HSE run on Pb2SSe (R-3m), neutral Pb-on-Se antisite, 52-atom cell (remark: doubtful: the step to a band edge, which was taken from another method's bands, may not hold here) finished: calculated widest gap near the Fermi level = 0.260 eV, calculated gap between filled and empty levels = 0.000 eV; vs observed: undoped PbS0.5Se0.5 (alloy, Fm-3m): band gap = 0.33 eV (300 K)
GGA-PBE run on Na3AgI4 (P-43m) finished: hole mass (harmonic mean over directions) = 1.272 m_e, shear modulus (Hill average) = 2.73 GPa, Young's modulus (Hill average) = 7.66 GPa, highest zone-centre vibration of the computed cell = 159.0 cm⁻¹, energy of mixing from AgI and NaI in the F-43m structure = 5.484 meV/atom
GGA-PBEsol run on monoclinic ScGaN2 (P2/m) finished: mean distance from Ga to its 6 nearest neighbours = 2.158 Å
WC run on Ag3Sn, (100) film, roughly 7 Å in thickness, outermost Ag sites occupied by Pd (remark: doubtful) finished: density of states within about 0.2 eV of the Fermi level = 0.369 states/eV per atom
GGA-PBEsol run on trigonal CdMnTe2(10-10) surface (P-3m1), 14.7 Å thick film (remark: not the ground state) finished: density of states within about 0.2 eV of the Fermi level = 0.272 states/eV per atom, spin polarisation near the Fermi level = 0.05 %, largest spin moment on one atom = 4.361 μB
HSE run on orthorhombic SiGe(100) surface (Pnma), H-passivated thin film, t = 16.3 Å finished: electron affinity = 3.54 eV
PBE+D3(BJ) run on trigonal MoNbS2Se2 (P3m1), neutral S vacancy (next to 3 Mo), 24 atoms per supercell, pure elements as reference finished: defect formation energy = 3.63 eV
LDA run on orthorhombic Zr3RuW2Si3 (Amm2) finished: density of states within about 0.4 eV of the Fermi level = 0.598 states/eV per atom, largest spin moment on one atom = 0.000 μB